When Fe4 Ni1 (space group Fmmm, no. 69) (-1% isotropic strain within the (001) plane) is calculated with PET-OMat-S (machine-learned potential), the volume is 11.3 Å³/atom.
When Sc7AlN8 (space group C2/m) is calculated with PET-OMat-S (machine-learned potential), the volume is 11.2 Å³/atom.
We ran DFT-r2SCAN on wurtzite indium(III) antimonide and found that its volume is 35.2 Å³/atom. As measured, InSb (F-43m) has a volume of 34.12 Å³/atom (diffraction).
When Cr1 Mo1 S6 (space group Fm-3m, no. 225) is calculated with DFT-PBE, the volume is 24.2 Å³/atom.
When B1 Ga2 In3 N6 (space group P3m1, no. 156) is calculated with DFT-PBE, the volume is 13.0 Å³/atom.
When Pt1 S2 Se2 Sn1 (space group P2/m, no. 10) is calculated with PBE+D3(BJ), the volume is 21.5 Å³/atom.
We ran DFT-PBEsol on fcc cobalt monohydride and found that its volume is 6.1 Å³/atom.
When boron nitride (BN) (space group P-6m2, no. 187) (+1% isotropic strain within the (0001) plane) is calculated with GFN1-xTB (tight binding), the volume is 9.4 Å³/atom. In experiments on unstrained BN (F-43m), the volume is 5.91 Å³/atom (diffraction).
We ran DFT (LDA) on GaAlP2 (space group Cm) and found that its volume is 19.9 Å³/atom.
When Na2InPb (space group F-43m) is calculated with DFT-PBEsol, the volume is 26.8 Å³/atom.
When Cu2 Ni1 Zn1 (space group P4/mmm, no. 123) (-1% isotropic strain within the (001) plane) is calculated with DFT-PBEsol, the volume is 11.3 Å³/atom. In the lab, unstrained Cu2 Ni1 Zn1 (P4/mmm) shows a volume of 12.01 Å³/atom (diffraction).
When Bi2 Se3 Te3 Y2 (space group Cm, no. 8) (-4.5% isotropic strain within the (100) plane) is calculated with r2SCAN+D3(BJ), the volume is 29.5 Å³/atom.
When O6 Pb1 Sr2 Ti1 (space group P4/mmm, no. 123) is calculated with SevenNet-0 (machine-learned potential), the volume is 14.0 Å³/atom.
We ran DFT-PBEsol on Co1 Mo2 (space group Fm-3m, no. 225) (at 4.5 GPa) and found that its volume is 14.9 Å³/atom.
When Ag1 Ta3 W4 (space group Pm, no. 6) (at 10 GPa) is calculated with DFT-PBE, the volume is 16.3 Å³/atom.
We ran GFN1-xTB (tight binding) on Al1 Ga4 In2 P7 (space group Imm2, no. 44) and found that its volume is 23.1 Å³/atom.
When hexagonal indium(III) nitride (uniaxial strain ε = +3% along [0001]) is calculated with DFT-PBE, the volume is 16.3 Å³/atom. In experiments on unstrained InN (P63mc), the volume is 15.39 Å³/atom (diffraction).
We ran DFT-PBE on Br6 Ce1 La1 (space group P-6, no. 174) (uniaxial strain ε = -1.5% along [0001]) and found that its volume is 32.1 Å³/atom.
We ran DFT-PBE on Ba1 Nb2 O6 Sr1 (space group Fm-3m, no. 225) (-1.5% isotropic strain within the (001) plane) and found that its volume is 13.4 Å³/atom.
When Au1 Cr1 O2 (space group R-3m, no. 166) (at 10 GPa) is calculated with DFT-PBEsol, the volume is 11.2 Å³/atom.
We ran PET-OMat-S (machine-learned potential) on Tl2Ge2Cl3Br3 (space group P-4m2) (at 0.5 GPa) and found that its volume is 31.1 Å³/atom.
When Se3 Te1 W2 (space group P3m1, no. 156) is calculated with rev-vdW-DF2, the volume is 21.7 Å³/atom.
We ran DFT-PBE on B1 vanadium monocarbide and found that its volume is 9.0 Å³/atom. Measurements on VC (Fm-3m) find a volume of 9.14 Å³/atom (diffraction).
When WMo3S8 (space group Pmm2) (+2% biaxial strain in the (010) plane) is calculated with SevenNet-0+D3(BJ) (machine-learned potential), the volume is 17.7 Å³/atom.
We ran PBE+D3 on alpha-bismuth triselenide and found that its volume is 29.0 Å³/atom. Experimentally, Bi2Se3 (R-3m) has a volume of 28.38 Å³/atom (diffraction).
When B1 In1 P2 (space group R3m, no. 160) (-1.2% isotropic strain within the (0001) plane) is calculated with PET-OMAD-S (machine-learned potential), the volume is 17.4 Å³/atom.
We ran Stillinger-Weber (force field) on Cd6 S5 Te1 (space group P3m1, no. 156) and found that its volume is 26.2 Å³/atom.
When Hf1 O6 Pb2 Ti1 (space group Pmm2, no. 25) (-1% isotropic strain within the (001) plane) is calculated with DFT-PBE, the volume is 14.0 Å³/atom.
When matlockite-type BaFI (space group P4/nmm) (-1.5% uniaxial strain along [110]) is calculated with PET-MAD-S 1.6 (machine-learned potential), the volume is 29.2 Å³/atom. In the lab, unstrained BaFI (P4/nmm) shows a volume of 28.74 Å³/atom (diffraction).
We ran DFT-PBEsol on NbVN2 (space group Pmm2) and found that its volume is 9.5 Å³/atom.
When BaPtGe (space group P213) is calculated with PET-OMat-S (machine-learned potential), the volume is 27.0 Å³/atom. Experiment gives it a volume of 25.59 Å³/atom (diffraction).
When stannite Cu2CdSiTe4 is calculated with DFT-r2SCAN, the volume is 28.0 Å³/atom.